First-principles data

SevenNet-0 (machine-learned potential) run on Ga2NAs in P3m1, +1% biaxial strain in the (11-20) plane (remark: without LO-TO splitting) finished: maximum zone-center phonon frequency (no LO-TO splitting) = 452 cm⁻¹
r2SCAN run on tetragonal Pt2Si, (100) in-plane biaxial strain of +2.4% (remark: without LO-TO splitting) finished: maximum zone-center phonon frequency (no LO-TO splitting) = 325 cm⁻¹
HSE06 run on AlW2 in P-3m1, trigonal (remark: without LO-TO splitting) finished: maximum zone-center phonon frequency (no LO-TO splitting) = 312 cm⁻¹
PET-OMat-S+D3(BJ) (machine-learned potential) run on Au2N2C2SO in Pm, monoclinic (remark: without LO-TO splitting) finished: maximum zone-center phonon frequency (no LO-TO splitting) = 2235 cm⁻¹
r2SCAN+D3(BJ)-ATM run on pyrochlore Sc2Si2O7, -3% biaxial strain parallel to (111), zero out-of-plane strain (remark: without LO-TO splitting) finished: maximum zone-center phonon frequency (no LO-TO splitting) = 982 cm⁻¹
PBEsol run on Al2MgO4 spinel, uniaxially strained by -1% along [110] (remark: without LO-TO splitting) finished: maximum zone-center phonon frequency (no LO-TO splitting) = 746 cm⁻¹ [observed: unstrained Al2MgO4 (cubic spinel, Fd-3m): highest zone-centre phonon = 768 cm⁻¹ (single crystal, confocal Raman)]
r2SCAN run on α-Ti in P6_3/mmc, hexagonal, uniaxially strained by -0.5% along [11-20] (remark: without LO-TO splitting) finished: maximum zone-center phonon frequency (no LO-TO splitting) = 169 cm⁻¹
r2SCAN run on MgSc2GeO6 in R3 (remark: without LO-TO splitting) finished: maximum zone-center phonon frequency (no LO-TO splitting) = 671 cm⁻¹
PET-OMat-S (machine-learned potential) run on Ni2Ge in P63/mmc, +1% biaxial strain in the (11-20) plane (remark: without LO-TO splitting) finished: maximum zone-center phonon frequency (no LO-TO splitting) = 294 cm⁻¹
PET-OMAD-S (machine-learned potential) run on ZrTa3Al2C2 in P3m1 (remark: without LO-TO splitting) finished: maximum zone-center phonon frequency (no LO-TO splitting) = 672 cm⁻¹
r2SCAN run on CdCu2GeSeTe3 in Cm, monoclinic (remark: without LO-TO splitting) finished: maximum zone-center phonon frequency (no LO-TO splitting) = 234 cm⁻¹
r2SCAN run on AlGa2P2As in P-3m1, trigonal (remark: without LO-TO splitting) finished: maximum zone-center phonon frequency (no LO-TO splitting) = 283 cm⁻¹
EAM (force field) run on Mg2Pb3 in R-3m, +1.2% shear strain between [0001] and [11-20] (remark: doubtful: it relaxed to a cell whose proportions differ from the given one's by over 8%; without LO-TO splitting) finished: maximum zone-center phonon frequency (no LO-TO splitting) = 188 cm⁻¹
PBEsol run on 3C-AlN (remark: without LO-TO splitting) finished: maximum zone-center phonon frequency (no LO-TO splitting) = 652 cm⁻¹ [observed: AlN (F-43m): highest zone-centre phonon = 646 cm⁻¹ (film, infrared spectroscopic ellipsometry)]
MACE-MPA-0 (machine-learned potential) run on CoB in Cmcm, orthorhombic, [010], [100] shear strain component = +1.12% (remark: without LO-TO splitting) finished: maximum zone-center phonon frequency (no LO-TO splitting) = 670 cm⁻¹
HSE06 run on Li2SOH2 in Pmn2_1, orthorhombic (remark: without LO-TO splitting) finished: maximum zone-center phonon frequency (no LO-TO splitting) = 3785 cm⁻¹
MACE-MPA-0 (machine-learned potential) run on MoHf4 in R-3m, rhombohedral (remark: without LO-TO splitting) finished: maximum zone-center phonon frequency (no LO-TO splitting) = 168 cm⁻¹
r2SCAN run on Zn3CdMg2O6 in P3m1, trigonal, (10-10) in-plane biaxial strain of -1.6% (remark: without LO-TO splitting) finished: maximum zone-center phonon frequency (no LO-TO splitting) = 645 cm⁻¹
PBEsol run on GaHg2CuSe4 in I-4, tetragonal (remark: without LO-TO splitting) finished: maximum zone-center phonon frequency (no LO-TO splitting) = 238 cm⁻¹
r2SCAN run on hcp Ni in P63/mmc, +3% shear strain between [1-100] and [11-20] (remark: without LO-TO splitting) finished: maximum zone-center phonon frequency (no LO-TO splitting) = 289 cm⁻¹
r2SCAN+D3(BJ) run on SbSeBr in P6_3mc, hexagonal (remark: without LO-TO splitting) finished: maximum zone-center phonon frequency (no LO-TO splitting) = 222 cm⁻¹
EAM (force field) run on MoSi2-type Au2Al in I4/mmm, +1% biaxial strain in the (110) plane (remark: without LO-TO splitting) finished: maximum zone-center phonon frequency (no LO-TO splitting) = 219 cm⁻¹
PET-MAD-S 1.6 (machine-learned potential) run on SnBaF6 in Fm-3m, cubic, (001) in-plane biaxial strain of -1.6% (remark: without LO-TO splitting) finished: maximum zone-center phonon frequency (no LO-TO splitting) = 613 cm⁻¹
PBEsol run on Pb4Fe2RuIrSr2 in C222, orthorhombic (remark: without LO-TO splitting) finished: maximum zone-center phonon frequency (no LO-TO splitting) = 194 cm⁻¹
PBEsol run on IrPS in P2_13, cubic, uniaxially strained by +3.6% along [001] (remark: without LO-TO splitting) finished: maximum zone-center phonon frequency (no LO-TO splitting) = 462 cm⁻¹
r2SCAN run on Al4SbPBi2 in I-4 (remark: without LO-TO splitting) finished: maximum zone-center phonon frequency (no LO-TO splitting) = 385 cm⁻¹
PET-OMAD-S (machine-learned potential) run on Mg2Pd2Sc in P-3m1, trigonal (remark: without LO-TO splitting) finished: maximum zone-center phonon frequency (no LO-TO splitting) = 272 cm⁻¹
r2SCAN run on zinc-blende ZnTe (remark: without LO-TO splitting) finished: maximum zone-center phonon frequency (no LO-TO splitting) = 176 cm⁻¹ [observed: highest zone-centre phonon = 177 cm⁻¹ (zinc blende, single crystal, 300 K, off-resonance Raman)]
PBEsol run on Sc3C2 in P-3m1, trigonal, at p = 5 GPa (remark: without LO-TO splitting) finished: maximum zone-center phonon frequency (no LO-TO splitting) = 600 cm⁻¹
PBEsol run on YCuPb5 in P4/mmm (remark: without LO-TO splitting) finished: maximum zone-center phonon frequency (no LO-TO splitting) = 122 cm⁻¹
r2SCAN run on CoRuVSi3 in R3m, rhombohedral (remark: without LO-TO splitting) finished: maximum zone-center phonon frequency (no LO-TO splitting) = 380 cm⁻¹
PET-MAD-S 1.6 (machine-learned potential) run on Cs2ThBr5I in I4mm, +0.8% uniaxial strain along [100] (remark: without LO-TO splitting) finished: maximum zone-center phonon frequency (no LO-TO splitting) = 179 cm⁻¹